{"compound": "C4H20B4Cl2N2O6", "space_group": "P-1, #2", "method": "evGW0@r²SCAN", "calculated band gap [eV]": 7.49}
{"compound": "Ge2Pt2Ru5Si2", "space_group": "P3m1, #156", "system": "at 15 gigapascals", "method": "GGA-PBEsol", "calculated band gap [eV]": 0.00}
{"compound": "Ga7Ti", "space_group": "Fm-3m, #225", "system": "under biaxial strain of +1% in the (001) plane, other dimensions fixed", "method": "r²SCAN", "calculated band gap [eV]": 0.00}
{"compound": "ordered Ge2.5Si2.5C", "space_group": "Cm, #8", "system": "+1.6% uniaxial strain parallel to [010]", "method": "r²SCAN", "calculated band gap [eV]": 0.00}
{"compound": "Bi2CdS4", "space_group": "R-3m, #166", "system": "+1.5% strain along the [1-100] axis, no transverse cell relaxation", "method": "HSE06+D3", "calculated band gap [eV]": 1.65}
{"compound": "Ag2HfRh4Si", "space_group": "P4/mmm, #123", "system": "in the HfRh4Zn2Si lattice", "method": "HSEsol+SOC", "calculated band gap [eV]": 0.00}
{"compound": "C2GaNb3", "space_group": "P63/mmc, #194", "method": "HSE03", "calculated band gap [eV]": 0.00}
{"compound": "wurtzite AsIn", "space_group": "P63mc, #186", "system": "(10-10)-plane biaxial strain: -0.8%", "method": "HSE", "calculated band gap [eV]": 0.51, "measured": "AsIn (wurtzite, P63mc): band gap = 0.48 eV (nanostructure, 10 K, polarized photocurrent spectroscopy)"}
{"compound": "Co2Fe5Ni", "space_group": "R3m, #160", "method": "HISS", "calculated band gap [eV]": 0.00}
{"compound": "Cu2Sb-type AlGeMn", "space_group": "P4/nmm, #129", "method": "TM", "calculated band gap [eV]": 0.00, "measured": "band gap = 0 eV (metallic, no gap)"}
{"compound": "W", "space_group": "Fd-3m, #227", "system": "(001)-plane biaxial strain: +0.75%", "method": "r²SCAN+rVV10", "calculated band gap [eV]": 0.00, "measured": "unstrained W (Im-3m): band gap = 0 eV (a metal, no gap)"}
{"compound": "La2Nb2SiO9", "space_group": "C2/m", "method": "GW (G0W0@r²SCAN)", "calculated band gap [eV]": 1.59}
{"compound": "ordered Pb3Ge1.5Si2.5", "space_group": "R3m, #160", "method": "GGA-PBEsol", "calculated band gap [eV]": 0.00}
{"compound": "Hf2SnS4Se2", "space_group": "P-3m1", "method": "revPBE0", "calculated band gap [eV]": 1.90}
{"compound": "Ag2S4SnZn", "space_group": "I222, #23", "method": "MGGAC", "calculated band gap [eV]": 1.82}
{"compound": "Pt5SbSn", "space_group": "P4/mmm, #123", "system": "at 3 gigapascals", "method": "HSE", "calculated band gap [eV]": 0.00}
{"compound": "wolframite-type MgO4W", "space_group": "P2/c, #13", "method": "HSE", "calculated band gap [eV]": 4.78, "measured": "band gap = 4.95 eV (77 K, excitation threshold of thermally stimulated luminescence)"}
{"compound": "AlMgPt2", "space_group": "P4/mmm, #123", "system": "+1% uniaxial strain parallel to [001]", "method": "HSE", "calculated band gap [eV]": 0.00}
{"compound": "Al2As3B4PSb2", "space_group": "Cm, #8", "method": "HSE", "calculated band gap [eV]": 1.12}
{"compound": "Cd2O4SnZn", "space_group": "Imm2, #44", "method": "HSE", "calculated band gap [eV]": 0.85}
{"compound": "CoPtSi2W2", "space_group": "R-3m, #166", "method": "HSE", "calculated band gap [eV]": 0.00}
{"compound": "I6KSc2", "space_group": "P-31m, #162", "method": "GGA-PBEsol", "calculated band gap [eV]": 0.00}
{"compound": "CePd2Al3In5", "space_group": "Cm", "system": "+3% biaxial strain in the (100) plane, other dimensions held", "method": "HSE", "calculated band gap [eV]": 0.00}
{"compound": "GeNa2O4Pb", "space_group": "I222, #23", "method": "SCAN0", "calculated band gap [eV]": 4.96}
{"compound": "Ni2Sc7Te2", "space_group": "Imm2, #44", "method": "WC", "calculated band gap [eV]": 0.00}
{"compound": "Ga2AlAs3", "space_group": "Cmc21", "system": "-1.5% uniaxial strain along [100]", "method": "HSE", "calculated band gap [eV]": 1.78}
{"compound": "O8S2Sn", "space_group": "C2/m, #12", "system": "at 3 gigapascals", "method": "GW (G0W0@HSE06)", "calculated band gap [eV]": 6.39}
{"compound": "CoN2Sn2", "space_group": "I4/mmm, #139", "method": "HSE", "calculated band gap [eV]": 0.00}
{"compound": "Ba7Li2O40P12Sn2", "space_group": "P-1, #2", "method": "evGW0@r²SCAN", "calculated band gap [eV]": 6.88}
{"compound": "C2CoPu", "space_group": "Amm2, #38", "method": "GGA-PBEsol", "calculated band gap [eV]": 0.00}
{"compound": "BiO6Ru2", "space_group": "P-31m, #162", "system": "(0001)-plane biaxial strain: +1%", "method": "PBEsol+DMFT", "calculated band gap [eV]": 0.00}
{"compound": "BaFGaGe", "space_group": "P4/nmm, #129", "method": "HSE", "calculated band gap [eV]": 0.00}